Q: What does LAK give for C6 Mo1 Si4 W1 [P3m1, trigonal] (remark: doubtful: it includes the strain energy of another functional's geometry)?
A: The ΔE_f is 0.11 eV per atom.

Q: What does PBEsol give for Sn2Au4SbBi [I4/mmm]?
A: The Voigt–Reuss–Hill shear modulus is 18.56 GPa, the VRH-averaged elastic modulus E is 52.01 GPa and the ν (Hill average) is 0.401.

Task: estimate the mBEEF result for Ca2MgPd2 [Immm] (+2.4% biaxial strain in the (001) plane).
Answer: calculated bandgap 0.00 eV

Q: What does r2SCAN give for Al4 Ga1 P5 [R3m, rhombohedral]?
A: The calculated bandgap is 1.85 eV.

Task: estimate the HSE06 result for CaTlN [P4/nmm].
Answer: calculated bandgap 0.00 eV

Q: What does MACE-MPA-0 (machine-learned potential) give for BaSrLi4 [Immm]?
A: The compression modulus is 12 GPa.

Task: estimate the PBEsol result for Zn3AsCl2I [Pm] (on the lattice of Zn3PCl2I) (remark: doubtful).
Answer: static relative permittivity 8.8

Q: What does optB86b-vdW give for alpha-molybdenum monoboride?
A: The electronic density of states near the Fermi level (within about 0.2 eV) is 0.343 states/eV per atom.

Q: What does HISS give for Cu3 O1 [P-31m, trigonal] (pressure: 12 GPa) (remark: doubtful)?
A: The calculated bandgap is 0.67 eV.

Task: estimate the PBEsol result for Ca1 S4 Sr3 [P4/mmm, tetragonal] (biaxial ε_∥ = -1.5%, (100) plane).
Answer: static relative permittivity 12.0

Q: What does vdW-DF-cx give for AgTeF6 [Fm-3m]?
A: The ΔE_f is -1.63 eV per atom.

Q: What does rVV10 give for Mo1 O7 S1 W3 [Pm, monoclinic]?
A: The average volume per atom is 12.8 Å3/atom.

Q: What does PET-OMAD-S (machine-learned potential) give for Cd1 Te7 Zn6 [R3m, rhombohedral]?
A: The single-crystal elastic constant C44 is 18.88 GPa, the ν (Hill average) is 0.305, the longitudinal acoustic velocity (polycrystalline average) is 3.624 km/s, the transverse sound velocity v_t of the polycrystalline aggregate is 1.918 km/s and the Debye temperature from elastic constants is 208.1 K.

Task: estimate the PBEsol result for Ge1 Ir1 Pt1 [P-62m, hexagonal].
Answer: average volume per atom 14.9 Å3/atom

Task: estimate the r2SCAN+rVV10 result for Li2ClBr [P-4m2].
Answer: average volume per atom 22.2 Å3/atom

Task: estimate the HSE06 result for Ag1 Al1 F6 Rb1 [C2, monoclinic].
Answer: ΔE_f -2.62 eV per atom

Task: estimate the PET-MAD-S 1.6 (machine-learned potential) result for Br6 Ni1 Sr1 [R-3m, rhombohedral].
Answer: softest optical mode frequency at q = 0 (negative if unstable) -30.40 cm-1

Task: estimate the MACE-MPA-0 (machine-learned potential) result for Be2 Mg2 Se3 Te1 [R3m, rhombohedral] (ε_[1-100] = +2%, uniaxial).
Answer: average volume per atom 23.7 Å3/atom

Q: What does PBEsol give for NbMoSi4 [C2/m] (at 3 GPa)?
A: The electronic density of states near the Fermi level (within about 0.2 eV) is 0.276 states/eV per atom.

Task: estimate the HSE06 result for Ag1 As2 Ga3 Se2 [P-4m2, tetragonal] (under biaxial strain of +2.4% in the (110) plane, other dimensions fixed).
Answer: calculated bandgap 0.67 eV

Task: estimate the r2SCAN result for SnTi2O [Cmmm].
Answer: ΔE_f -1.28 eV per atom

Q: What does PET-OMat-S+D3(BJ) (machine-learned potential) give for Al1 C1 Li1 [F-43m, cubic]?
A: The compression modulus is 141 GPa.

Q: What does PBEsol give for Cu1 Li2 Sn1 [F-43m, cubic]?
A: The electronic density of states near the Fermi level (within about 0.2 eV) is 0.255 states/eV per atom, the Fermi velocity averaged over the Fermi surface is 10.05 10⁵ m/s, the Voigt–Reuss–Hill shear modulus is 36.73 GPa, the VRH-averaged elastic modulus E is 91.21 GPa, the single-crystal elastic constant C11 is 82.71 GPa and the single-crystal elastic constant C12 is 46.84 GPa.

Task: estimate the PBEsol result for Al1 Ga1 Ir2 [P4/mmm, tetragonal] (remark: without LO-TO splitting).
Answer: highest Γ-point phonon frequency 370 cm-1

Q: What does HSE06 give for Be3 Cd1 S3 Se1 [Pmm2, orthorhombic] (remark: without LO-TO splitting)?
A: The highest Γ-point phonon frequency is 621 cm-1.

Q: What does r2SCAN give for Ba1 Ca3 Mg6 Sr2 [C2/m, monoclinic]?
A: The ΔE_f is -0.04 eV per atom.

Task: estimate the EAM (force field) result for L12 ZrPt3 [Pm-3m] (+0.75% biaxial strain in the (001) plane).
Answer: average volume per atom 17.4 Å3/atom
Experiment gives unstrained ZrPt3 (Pm-3m) a volume of 15.88 Å³/atom (diffraction).

Task: estimate the rev-vdW-DF2 result for Pt1 Ti2 [I4/mmm, tetragonal].
Answer: softest optical mode frequency at q = 0 (negative if unstable) 144.4 cm-1

Task: estimate the PET-OMAD-S (machine-learned potential) result for In2 N1 Ti6 [Fm-3m, cubic].
Answer: compression modulus 126 GPa

Q: What does HISS give for Cl6 Li1 Mn1 [C2/m, monoclinic] (same cell size and shape as LiTcCl6)?
A: The largest local magnetic moment (spin contribution) is 3.415 μ_B.

Q: What does r2SCAN give for Ag2 Se4 Si1 Zn1 [I-42m, tetragonal] (same cell size and shape as Ag2ZnSiS4)?
A: The nearest-neighbor distance averaged over all atoms is 2.308 Å and the average distance from the Se site to its 4 nearest neighbors is 2.395 Å.

Q: What does PBEsol give for Ge1 Si2 Sn1 [Imm2, orthorhombic]?
A: The electronic density of states near the Fermi level (within about 0.4 eV) is 0.118 states/eV per atom, the max. Γ phonon freq. (computed cell) is 434.8 cm-1 and the energy of mixing ΔE_mix (reference states: SnSi3 and SnGe3, both in space group Imm2) is 10.01 meV per atom.